Calculated properties

ordered In0.25Ga0.25Al0.5Sb in P1, No. 1 (P1 chemical order, 54% hetero-pairs) was studied in PBEsol, where its density equals 4.954 g/cm³, its mean distance to the nearest neighbour equals 2.676 Å, its lattice constant a equals 7.643 Å, its lattice constant b equals 8.822 Å and its lattice constant c equals 8.823 Å.
trigonal Te was studied in PBE+D3(BJ), where its lattice constant a equals 4.311 Å, its lattice constant c equals 5.974 Å, its density equals 6.612 g/cm³ and its mean distance to the nearest neighbour equals 2.917 Å. When it is measured, a = 4.45, c = 5.91 Å (hexagonal (trigonal symmetry)) and the density is 6.24 g/cm³ (hexagonal (trigonal symmetry), 298 K).
CoAl in R-3m (spins ferromagnetic) was studied in PBEsol, where its net magnetic moment equals 0.3 μB/atom.
Within LDA, Zr3Si5C8 in P3m1, No. 156 (uniaxial strain ε = +1% along [0001]) is found to have a calculated band gap of 0.7 eV.
Cr2AlNbS6 (chromium aluminum niobium sulfide) in R3, No. 146 was studied in HSE06, where its largest spin moment on one atom equals 2.896 μB.
TiO2 (titanium oxide) in P3_221, No. 154 ((11-20) in-plane biaxial strain of +2.4%, no out-of-plane cell relaxation) was studied in PBEsol (remark: without LO-TO splitting), where its highest zone-center phonon frequency equals 934 cm-1. In the lab, unstrained TiO2 (rutile, P42/mnm) shows a highest zone-centre phonon of 826 cm⁻¹ (B2g, highest Raman-active mode).
KNbO3 in Pm-3m (+3% biaxial strain in the (001) plane, other dimensions held) was studied in PBE, where its calculated band gap equals 1.3 eV.
Within PET-OMAD-S (machine-learned potential), K2Si2O5 in I4_1/a, No. 88 (-2% isotropic strain within the (110) plane) is found to have an energy relative to the unstrained cell of 2.170 meV/atom and a mean in-plane stress, positive in tension of -0.940 GPa.
intermetallic RuAl2 in P-3m1, No. 164 was studied in PBE, where its formation energy equals -0.3 eV/atom.
Co2NCl in P3m1, No. 156 (cell parameters taken from Co2NBr) was studied in PBEsol (remark: doubtful), where its density of states within about 0.2 eV of the Fermi level equals 1.089 states/eV per atom, its mean Fermi velocity equals 1.306 10⁵ m/s, its spin polarisation near the Fermi level equals -25.86 % and its largest spin moment on one atom equals 1.714 μB.
CsCl-type CsBr in Pm-3m was studied in PBE+D3(BJ), where its calculated smallest direct gap equals 4.463 eV. When it is measured, the band gap is 7.3 eV.
Within PBEsol, rock-salt HfC is found to have a density of 12.85 g/cm³, a mean distance to the nearest neighbour of 2.309 Å, a lattice constant a of 4.618 Å and a mean distance from the Hf site to its 6 nearest neighbours of 2.309 Å. Experiment gives HfC (Fm-3m) a density of 12.7 g/cm³ (cubic) and a = 4.64 Å (powder, X-ray diffraction).